MACE-MPA-0 (machine-learned potential) run on VMnFeGa in P-43m finished: ΔHf = -0.28 eV/atom
SevenNet-l3i5+D3(BJ) (machine-learned potential) run on tetragonal NaHTe in P4/nmm finished: ΔHf = -0.32 eV/atom
RPA@r²SCAN run on monoclinic Ta2Al3 in C2/m finished: ΔHf = -0.25 eV/atom [expt.: Ta2Al3 (phase not stated): formation enthalpy = -94.6 kJ/mol (298 K, Knudsen effusion mass spectrometry)]
HSE06+D3(BJ) run on cubic GeS2 in Pa-3 (remark: doubtful: it includes the strain energy of another functional's geometry) finished: ΔHf = -0.07 eV/atom [expt.: GeS2 (P21/c): formation enthalpy = -125 kJ/mol (at 298 K, by fluorine bomb calorimetry)]
SevenNet-l3i5 (machine-learned potential) run on SmPd3B in Pm-3m finished: ΔHf = -0.59 eV/atom
DFT (LDA) run on GaAlBi2 in Aem2 (remark: doubtful: it includes the strain energy of another functional's geometry) finished: ΔHf = 0.05 eV/atom
MACE-MPA-0 (machine-learned potential) run on orthorhombic Ni2Se3 in Cmcm (remark: doubtful: it includes the strain energy of another functional's geometry) finished: ΔHf = -0.16 eV/atom
WC run on Be4HgTe5 in I-4m2 (remark: doubtful: it includes the strain energy of another functional's geometry) finished: ΔHf = -0.28 eV/atom
SevenNet-0 (machine-learned potential) run on monoclinic CoPt4Ni3Si4 in Pm finished: ΔHf = -0.62 eV/atom
rev-vdW-DF2 run on monoclinic ordered InZrSe1.5S1.5 in Pm (remark: doubtful: it includes the strain energy of another functional's geometry) finished: ΔHf = -0.97 eV/atom
WC run on monoclinic Sr2GaSiN in P2_1/m (remark: doubtful: it includes the strain energy of another functional's geometry) finished: ΔHf = -0.62 eV/atom
rev-vdW-DF2 run on monoclinic MnO4 in P2/m, FM state finished: ΔHf = -0.88 eV/atom
DFT-r2SCAN run on monoclinic CdHfSi2O7 in C2 finished: ΔHf = -3.01 eV/atom
DFT-PBEsol run on monoclinic ordered Co3Al2.5Ga1.5 in Pm, ordering with Pm symmetry, 75% of pairs unlike finished: ΔHf = -0.44 eV/atom
DFT (LDA) run on hexagonal KSnSb in P6_3mc finished: ΔHf = -0.35 eV/atom
MS2 run on trigonal ordered Ba0.5Sr0.5In2O4 in P-31m (remark: doubtful: it includes the strain energy of another functional's geometry) finished: ΔHf = -1.83 eV/atom
PET-MAD-S 1.6 (machine-learned potential) run on monoclinic ordered YCuSe0.75S0.25Te in Pm finished: ΔHf = -1.23 eV/atom
PET-MAD-S 1.6 (machine-learned potential) run on tetragonal CdGa2Te4 in P-42m finished: ΔHf = -0.47 eV/atom
DFT-PBEsol run on orthorhombic LaFeCuAl5 in Imm2 finished: ΔHf = -0.39 eV/atom
vdW-DF2 run on monoclinic Y3PS2 in C2/m, chemically ordered, C2/m (remark: doubtful: it includes the strain energy of another functional's geometry) finished: ΔHf = -2.02 eV/atom
DFT (LDA) run on rhombohedral Mn2MoN in R3m (remark: doubtful: it includes the strain energy of another functional's geometry) finished: ΔHf = -0.31 eV/atom
r²SCAN+D3(BJ) run on tetragonal Zr4V5 in I4/mmm (remark: doubtful: it includes the strain energy of another functional's geometry) finished: ΔHf = 0.17 eV/atom
revTPSS run on tetragonal Zr2Si in I4/mcm (remark: doubtful: it includes the strain energy of another functional's geometry) finished: ΔHf = -0.88 eV/atom [expt.: formation enthalpy = -210 kJ/mol, or -0.724 eV/atom (298 K)]
DFT (LDA) run on orthorhombic Cu2Se3 in Cmcm (remark: doubtful: it includes the strain energy of another functional's geometry) finished: ΔHf = 0.05 eV/atom
PET-OMat-S (machine-learned potential) run on SnSi4C5 in R3m finished: ΔHf = 0.06 eV/atom
DFT-r2SCAN run on monoclinic ordered Sn0.45Ge0.15Si0.4 in C2 finished: ΔHf = 0.13 eV/atom
DFT-r2SCAN run on Y5Sc3Bi6As2 in R-3m finished: ΔHf = -1.12 eV/atom
DFT-r2SCAN run on trigonal Pb3Zn5S8 in P3m1 finished: ΔHf = -0.73 eV/atom
DFT-HSE06 run on tetragonal Cu5Zn4In in P4/mmm finished: ΔHf = -0.09 eV/atom
DFT-HSE06 run on orthorhombic CrV2CN2 in Fmmm (remark: doubtful) finished: ΔHf = -0.71 eV/atom
DFT-PBEsol run on rhombohedral ordered Mg0.25Cd0.75S0.5Se0.5 in R3m finished: ΔHf = -0.70 eV/atom
PET-OMAD-S (machine-learned potential) run on orthorhombic ordered AlP0.4As0.2Sb0.4 in Imm2 finished: ΔHf = -0.31 eV/atom